First-principles data

DFT-PBEsol gives trigonal CoZn$_5$O$_6$ in P3m1, no. 156 (-1% (0001) biaxial strain) a unit-cell parameter a of 3.190 angstrom, a lattice parameter c of 15.85 angstrom, a theoretical density of 5.726 g/cc, an avg. NN distance r$_{NN}$ of 1.958 angstrom, a minimum distance from Co to its nearest neighbors of 1.942 angstrom and a maximum distance from Co to its first-shell neighbors of 1.950 angstrom.
DFT-PBE gives orthorhombic Ag$_4$CuAuIn$_2$ in Pmm2, no. 25 a theoretical density of 10.47 g/cc, an avg. NN distance r$_{NN}$ of 2.894 angstrom, a unit-cell parameter a of 4.744 angstrom, a b of 5.903 angstrom, a lattice parameter c of 5.221 angstrom and an average Au-site bond length (12 nearest neighbors) of 2.972 angstrom.
PET-OMat-S (machine-learned potential) gives trigonal K$_3$NaCr$_2$O$_8$ (6 GPa) an average volume per atom of 14.4 Å³/atom. Experimentally, K3NaCr2O8 (P-3m1) at ambient pressure has a volume of 15.96 Å³/atom (diffraction).
AM05 predicts that TaRe in Cmmm has an electronic density of states near the Fermi level (within about 0.2 eV) of 0.509 states/eV per atom and an average band velocity magnitude at E$_F$ of 7.028 10⁵ m/s.
PET-MAD-S 1.6 (machine-learned potential) gives CuTlSn2P4 in I-4 a single-crystal elastic constant C44 of 46.41 GPa.
PET-OMat-S (machine-learned potential) gives monoclinic CrMo$_3$N$_2$ in C2/m, no. 12 a heat of formation of -0.27 eV/atom.
DFT-PBE predicts that hexagonal ordered Ta$_{0.5}$Nb$_{0.5}$C in P$\bar{6}$m2, no. 187 (+0.8% (0001) biaxial strain) has a (0001) out-of-plane strain of -0.260 %.
DFT-PBEsol predicts that tetragonal WSi$_2$ in I4/mmm, no. 139 has an average volume per atom of 13.3 Å³/atom. Experimentally, it has a volume of 13.48 Å³/atom (diffraction).
vdW-DF2 predicts that Pb3SnRu2O9 in P4/mmm has a magnetic moment of 0.24 μB/atom.
DFT-r2SCAN gives hexagonal CaZnO$_2$ in P$\bar{6}$m2, no. 187 a calculated band-gap energy of 1.30 eV.
DFT-r2SCAN gives gamma-TiAl in P4/mmm, no. 123 an average volume per atom of 16.1 Å³/atom.
PET-OMat-S (machine-learned potential) gives monoclinic PdFeTe$_2$Se$_2$ in P2/m, no. 10 (remark: doubtful: it relaxed to a cell whose proportions differ from the given one's by over 8%) a K$_0$ of 34 GPa.
DFT-PBEsol gives orthorhombic K$_5$PS$_4$Cl$_2$ in Amm2, no. 38 a heat of formation of -1.31 eV/atom.
PET-OMAD-S (machine-learned potential) gives rhombohedral Cd$_2$TiSnO$_6$ in R3, no. 146 (+2% (0001) biaxial strain) a strain energy per atom of 8.956 meV atom⁻¹ and a half-trace of the in-plane stress tensor (compression negative) of 5.724 GPa.
DFT-HSE06 predicts that tetragonal Sr$_3$ZrOsO$_7$ in I4mm, no. 107 has a calculated band-gap energy of 0.00 eV.
SCAN predicts that monoclinic SbFeO$_2$F$_2$ in C2/c, no. 15 (8 GPa) has a maximum site-projected spin moment of 4.128 μB.
MACE-MPA-0 (machine-learned potential) predicts that trigonal InGaPBi in P3m1, no. 156 has a heat of formation of -0.01 eV/atom.
DFT-PBE gives MnAuSb in F-43m (remark: not the ground state) a theoretical density of 9.269 g/cc, an avg. NN distance r$_{NN}$ of 2.791 angstrom, a unit-cell parameter a of 6.445 angstrom and an average Au-site bond length (8 nearest neighbors) of 2.791 angstrom. Experiment gives it a = 6.379 Å.
PBE+D3(BJ) gives monoclinic ordered Ge$_{2.5}$Si$_{0.5}$N$_4$ in Pm, no. 6 (20 GPa) a calculated lowest direct band-gap energy E$_{dir}$ of 2.877 eV.
DFT-PBEsol predicts that tetragonal ordered Hf$_{0.75}$Zr$_{0.25}$O$_2$ in P$\bar{4}$2m, no. 111 (-1% (001) biaxial strain) has a strain energy per atom of 4.436 meV atom⁻¹ and a half-trace of the in-plane stress tensor (compression negative) of -6.236 GPa.
PBEsol+SOC gives NbMoC2 in Pmm2 (+1% biaxial strain in the (001) plane, other dimensions held) a calculated band-gap energy of 0.00 eV.
DFT-PBEsol predicts that WMoGeSi3 in Cm (+2% biaxial strain in the (001) plane) has an average volume per atom of 14.1 Å³/atom.
DFT-r2SCAN predicts that GaAl3N4 in Pm (+2% biaxial strain in the (010) plane, other dimensions held) has a static dielectric constant ε$_0$ of 9.0.
rigid-ion Morse (force field) gives trigonal Mg$_2$ZnO$_3$ in P$\bar{3}$m1, no. 164 (+1.2% (0001) biaxial strain) an average volume per atom of 9.5 Å³/atom.
PBE+U gives monoclinic Cu$_2$MnTlF$_7$ in C2/c, no. 15 a magnetic moment of 0.00 μB/atom.
AM05 gives rhombohedral YIn$_2$AlO$_6$ in R3, no. 146 (+1.6% strain along [0001], no Poisson relaxation) an average electron effective mass of 0.30 m0.
PW91 predicts that a freestanding sheet of WNbTe4 (in-plane uniaxial ε = +1.5%, ⊥ shortest lattice translation) has a work function of 4.93 eV.
DFT-PBEsol predicts that tetragonal CuGaSe$_2$ in I4$_1$/amd, no. 141 has a heat of formation of -0.27 eV/atom. Measurements on CuGaSe2 (I-42d) find a formation enthalpy of -316.6 kJ/mol.
DFT-r2SCAN predicts that CuPt-ordered Ga2AsSb in R3m (-1.5% biaxial strain in the (0001) plane) has a unit-cell parameter a of 4.115 angstrom, a lattice parameter c of 20.62 angstrom, a theoretical density of 5.535 g/cc, an avg. NN distance r$_{NN}$ of 2.494 angstrom, a minimum distance from Ga to its nearest neighbors of 2.450 angstrom and a maximum distance from Ga to its first-shell neighbors of 2.653 angstrom.
HSE06@PBE predicts that GeSiN2O in Cm has a calculated band-gap energy of 5.15 eV.
PET-MAD-S 1.6 (machine-learned potential) predicts that tetragonal SnCuPF in P4/mmm, no. 123 has a single-crystal elastic constant C44 of 18.78 GPa, a polycrystalline Poisson's ratio ν (Hill average) of 0.292, a longitudinal acoustic velocity (polycrystalline average) of 4.643 km s⁻¹, a shear sound speed (polycrystalline) of 2.518 km s⁻¹ and a Θ$_D$ (elastic) of 322.9 K.
DFT-r2SCAN predicts that tetragonal Rb$_3$NbO$_8$ in I$\bar{4}$2m, no. 121 (-1.5% (100) biaxial strain, out-of-plane dimension fixed) (remark: doubtful) has a direction-averaged hole mass m$_h$ (harmonic mean) of 4.254 m0.